Cu (copper)
functional: DFT (PBEsol)
melting point: 1414 K
transverse speed of sound in a polycrystal: 2.516 km/s
elastic Debye temperature: 374.4 K
lab value: melting point 1083 °C (ccp), transverse speed of sound 2325 m/s (298 K, annealed), Debye temperature 343 K (compiled low-temperature limit)

rock-salt strontium monoselenide (space group Fm-3m), at 4 GPa
functional: r2SCAN meta-GGA
melting point: 3156 K
lab value: SrSe (Fm-3m) at ambient pressure: melting point 1873 K (phase diagram)

rock-salt lead monotelluride
functional: r2SCAN meta-GGA
melting point: 1233 K
lab value: melting point 924 °C (rock salt)

galena (lead monosulfide) (space group Fm-3m), at 3 GPa
functional: r2SCAN meta-GGA
melting point: 1615 K
lab value: PbS (Fm-3m): melting point 1077 °C (stoichiometric composition, total vapour pressure 0.3 atm)

LiAlTe2 (space group I-42d)
functional: r2SCAN meta-GGA
melting point: 1110 K

GaP (gallium monophosphide)
functional: r2SCAN meta-GGA
melting point: 1761 K
lab value: melting point 1467 °C, or 1740 K

antifluorite dimagnesium germanide
functional: r2SCAN meta-GGA
melting point: 1461 K
lab value: melting point 1115 °C (CaF2 type, congruent, thermal analysis)

LiF (lithium fluoride)
functional: r2SCAN meta-GGA
melting point: 1178 K
lab value: melting point 1121 K (rock-salt)

antifluorite dimagnesium plumbide
functional: r2SCAN meta-GGA
melting point: 887.9 K
lab value: melting point 822.6 K

stannite copper cadmium tin sulphide (space group I-42m)
functional: DFT (PBEsol)
melting point: 914.6 K
lab value: melting point 905 °C (incongruent)

cubic KI (potassium iodide) (space group Fm-3m)
functional: r2SCAN meta-GGA
melting point: 847.9 K
lab value: melting point 682 °C (rock-salt)

rock-salt calcium monosulfide, at 1.5 GPa
functional: r2SCAN meta-GGA
melting point: 2987 K
lab value: CaS (Fm-3m) at ambient pressure: melting point 2500 °C

NaBiS2 (space group R-3m)
functional: r2SCAN meta-GGA
melting point: 1206 K

FeSi-type PtAl, at 12 GPa
functional: r2SCAN meta-GGA
melting point: 2222 K
lab value: PtAl (P213) at ambient pressure: melting point 1554 °C, or 1827 K

B20 RuGe (space group P2$_{1}$3)
functional: DFT (PBEsol)
melting point: 1642 K
lab value: melting point 1783 K (differential thermal analysis)

cubic RbAu (rubidium auride) (space group Pm-3m)
functional: r2SCAN meta-GGA
melting point: 655.1 K
Poisson's ratio (Hill average): 0.260
longitudinal speed of sound in a polycrystal: 2.035 km/s
transverse speed of sound in a polycrystal: 1.160 km/s
elastic Debye temperature: 117.9 K
lab value: melting point 771 K

rutile-type calcium dibromide (space group P4$_{2}$/mnm)
functional: r2SCAN meta-GGA
melting point: 944.4 K
lab value: melting point 1015 K (CRC Handbook value)

rock-salt KCl (space group Fm-3m)
functional: r2SCAN meta-GGA
melting point: 963.9 K
lab value: melting point 771 °C (sylvite)

rock-salt stannous telluride (space group Fm-3m), at 1.5 GPa
functional: r2SCAN meta-GGA
melting point: 1018 K
lab value: SnTe (halite, Fm-3m) at ambient pressure: melting point 1080 K (maximum melting point)

rutile MgF2 (space group P42/mnm), at 2.5 GPa
functional: r2SCAN meta-GGA
melting point: 1716 K
lab value: MgF2 (sellaite, P42/mnm) at ambient pressure: melting point 1263 °C

AgAlTe2 (space group I-42d)
functional: r2SCAN meta-GGA
melting point: 992.7 K
lab value: melting point 1000 K (chalcopyrite)

CsCl-type caesium bromide (space group Pm-3m)
functional: r2SCAN meta-GGA
melting point: 734.0 K
lab value: melting point 636 °C (simple cubic)

B1 barium monoselenide, at 0.5 GPa
functional: DFT (PBEsol)
melting point: 2190 K
lab value: BaSe (Fm-3m) at ambient pressure: melting point 2053 K

cubic NaI (sodium iodide) (space group Fm-3m), at 4 GPa
functional: r2SCAN meta-GGA
melting point: 1521 K
lab value: NaI (Fm-3m) at ambient pressure: melting point 935 K